* MgBeSe2 (space group I-42d): LDA static dielectric constant 8.0
* Mg₂Al₂S₂Se₃ (space group P-3m1, trigonal): r²SCAN+D3(BJ) lowest Γ-point phonon frequency excluding acoustic modes (imaginary reported as negative) 39.90 cm-1
* NiLa3O (space group Pm-3m): vdW-DF2 DOS near EF (about ±0.2 eV) 1.442 states/eV per atom
* Ti3TeO5 (space group P31m): rVV10 lowest Γ-point phonon frequency excluding acoustic modes (imaginary reported as negative) 75.26 cm-1
* In₅As₂PSO₂ (space group Pmm2, orthorhombic): r²SCAN+rVV10 cell volume per atom 25.3 Å^3/atom
* BaSr2CaSe4 (space group P2/m): r2SCAN cell volume per atom 31.2 Å^3/atom
* Y4Te3S4 (space group C2/m), +1.2% shear strain between [100] and [010]: HISS calculated minimum direct energy gap 2.405 eV
* BaZrN₂ (space group P4/nmm, tetragonal), pressurized to 4 GPa: BLYP (remark: doubtful) mean electronic dielectric constant ε∞ 7.333, isotropically averaged refractive index n(λ → ∞) 2.708
* Ta6NiPt3 (space group Amm2), -0.75% biaxial strain in the (100) plane: HSE12s cell volume per atom 16.3 Å^3/atom
* NiCu₂Sn₄ (space group C2/m, monoclinic), uniaxial [001] strain of -1%: r²SCAN+rVV10 cell volume per atom 18.6 Å^3/atom
* Cs₂TlGaSe₆ (space group Cm, monoclinic): HSE06 calculated band gap 0.69 eV
* Ti4TaV3Mn2 (space group Amm2), +2% uniaxial strain along [100]: r2SCAN lowest Γ-point phonon frequency excluding acoustic modes (imaginary reported as negative) 80.50 cm-1
* Sn₂C (space group I-4m2, tetragonal): AM05 DOS near EF (about ±0.2 eV) 0.349 states/eV per atom
* W2Ru (space group P4/mmm): WC DOS near EF (about ±0.2 eV) 1.163 states/eV per atom
* Pt₂TeS₃ (space group P-3m1, trigonal): rVV10 formation energy -0.41 eV per atom
* Sb4O2S2TeSe (space group Cm): HSE06+D3(BJ) cell volume per atom 22.0 Å^3/atom
* CaNbNO₂ (space group P4mm, tetragonal): MACE-MPA-0 (machine-learned potential) bulk modulus B0 101 GPa
* CsPbI3 (space group Cmcm): HSE06 lowest Γ-point phonon frequency excluding acoustic modes (imaginary reported as negative) 21.20 cm-1
* AgF₂ (argentic fluoride) (space group P2₁/c, monoclinic), biaxial ε∥ = -0.5%, (001) plane: PBEsol cell volume per atom 14.9 Å^3/atom; vs experiment: unstrained AgF2 (Pbca): volume = 13.80 Å³/atom (diffraction)
* GaAlTe₂Se (space group Cmc2₁, orthorhombic): vdW-DF2 formation energy -0.45 eV per atom
* CaPbF₆ (calcium hexafluoroplumbate(IV)) (space group Fm-3m, cubic), pressurized to 4 GPa: SG4 static dielectric constant 6.0
* zircon-type LuPO4 (space group I41/amd), -3% uniaxial strain along [001]: PET-OMat-S (machine-learned potential) mean κ_lat (T = 300 K) 13.11 W/m-K, basal-plane (⊥ c) lattice thermal conductivity at T = 300 K 10.59 W/m-K, lattice thermal conductivity κL along c at 300 K 18.15 W/m-K, mean phonon thermal conductivity κph at 300 K, excluding phonon-isotope scattering 13.13 W/m-K; vs experiment: unstrained LuPO4 (I41/amd): thermal conductivity = 11.97 W/(m K) (polycrystal, 98% dense, 293 K, from thermal diffusivity and specific heat)
* RuPb₂ (space group I4/mcm, tetragonal): OFR2 cell volume per atom 21.4 Å^3/atom
* ZnGa2SeSTe2 (space group P1), -3% biaxial strain in the (100) plane, other dimensions held: r2SCAN lowest Γ-point phonon frequency excluding acoustic modes (imaginary reported as negative) 70.50 cm-1, mean electronic dielectric constant ε∞ 7.881, isotropically averaged refractive index n(λ → ∞) 2.807